NbMo2ReS8 (#187) by PBE+D3(BJ) → lattice constant a 3.203 Å, cell length c 23.74 Å, mass density 5.727 g/cm^3, mean NN distance 2.413 Å
Ti$_3$Cr$_2$N$_5$ (C2/m, monoclinic), +0.8% biaxial strain in the (010) plane by GGA-PBEsol → average volume per atom 9.1 Å3/atom
La2Au4CdGe (R-3m), +2.4% biaxial strain in the (10-10) plane by GGA-PBEsol → E(ε) − E(0) 5.386 meV per atom, average of the two in-plane principal stresses (tension taken as positive) 1.780 GPa
Ti (Fm$\bar{3}$m, cubic) by PET-OMat-S (machine-learned potential) → longitudinal sound velocity v$_l$ (polycrystalline) 5.307 km s⁻¹, S-wave velocity of the polycrystalline material 2.707 km s⁻¹, Debye characteristic temperature from elastic data 349.6 K [experiment: Ti (P63/mmc): transverse speed of sound = 3.125 km/s (polycrystal, 295 K); Ti (phase not stated): longitudinal speed of sound = 6.07 km/s (polycrystal, 293 K, isotropic, unbounded solid), Debye temperature = 420 K (low temperature limit)]
BeCl2 (P-3m1), +1.6% uniaxial strain along [1-100] by PET-OMAD-S+D3(BJ) (machine-learned potential) → E(ε) − E(0) 1.176 meV per atom, tension-positive uniaxial stress 1.404 GPa
γ-Zn$_3$P$_2$O$_8$ by GGA-PBEsol → theoretical E$_g$ 3.59 eV
Sc5In2N7 (C2/m), -2.25% biaxial strain in the (001) plane, other dimensions held by r²SCAN → mean NN distance 2.212 Å, distance from nitrogen to the closest atom in its first coordination shell 2.199 Å, largest N–ligand distance in the first coordination shell 2.309 Å
ordered Sn$_{0.5}$Ge$_{0.25}$Si$_{0.25}$ (Pmm2, orthorhombic), -1% biaxial strain in the (001) plane by PET-OMat-S (machine-learned potential) → frequency of the lowest Γ-point optical mode (negative values denote imaginary frequencies) 57.13 cm-1
InScO$_3$ (Pm$\bar{3}$m, cubic) by SevenNet-l3i5 (machine-learned potential) → frequency of the lowest Γ-point optical mode (negative values denote imaginary frequencies) -214.1 cm-1
rock-salt HfN by GGA-PBE → near-Fermi-level density of states (DOS, window half-width ≈ 0.2 eV) 0.307 states/eV per atom, average electron speed at the Fermi level 10.73 10⁵ m/s, polycrystalline shear modulus in the Voigt-Reuss-Hill approximation 162.2 GPa, Young's modulus (Voigt–Reuss–Hill average) 405.5 GPa, elastic stiffness coefficient c$_{11}$ 584.3 GPa, elastic stiffness coefficient c$_{12}$ 113.3 GPa [experiment: shear modulus = 141 GPa (isotropic average), Young's modulus = 420 GPa (ceramic, 298 K, stoichiometric, porosity unknown), C11 = 679 GPa (rock salt), C12 = 119 GPa (rock salt)]
ordered Hf$_{0.5}$Zr$_{0.5}$GeO$_4$ (C2/m, monoclinic), +1.5% uniaxial strain along [010] by HSE06@PBE → theoretical E$_g$ 3.07 eV
SiO$_2$ (C222$_1$, orthorhombic), +3% uniaxial strain along [001] by r²SCAN → E(ε) − E(0) 1.324 meV per atom, tension-positive uniaxial stress 1.272 GPa